crystal, space group, method, remark, result, experimental value
Cd2HgZn3Se6, P3m1, PET-OMat-S (machine-learned potential), -, frequency of the lowest Γ-point optical mode (negative values denote imaginary frequencies) 21.27 cm^-1; orientation-averaged phonon thermal conductivity at 300 K 2.029 W m-1 K-1; lattice thermal conductivity perpendicular to the c axis at 300 K 2.359 W m-1 K-1; phonon thermal conductivity along the c-axis at 300 K 1.369 W m-1 K-1; direction-averaged lattice contribution to the thermal conductivity at 300 K with every element isotopically pure 2.065 W m-1 K-1, -
NiCuIn₄, I422, r²SCAN, -, phonon-limited in-plane resistivity ρab at 300 K 10.95 micro-ohm cm; c-axis ρe-ph at 300 K 12.77 micro-ohm cm; electron-phonon coupling constant λ 0.552; average distance an electron travels between collisions at 300 K 9.053 nm, -
RbLi₂SbBr₆, R3̄, PBEsol, without LO-TO splitting, highest optical phonon frequency at Γ 269 cm^-1, -
NaZn₄As₃, R3̄m, PBEsol, -, calculated density 5.339 g cm⁻³; average nearest-neighbor distance ⟨dNN⟩ 2.535 Å; lattice constant a 4.115 Å; c-axis lattice parameter 32.41 Å; avg. 1NN shell distance (Zn site) 2.512 Å, "a = 4.169, c = 32.86 Å (200 K, diffraction)"